DFT results

[r2SCAN+U] MoRh₂O₆ [P4₂/mnm]: mean atomic volume = 10.7 Å³ per atom [experiment: volume = 10.68 Å³/atom (diffraction)]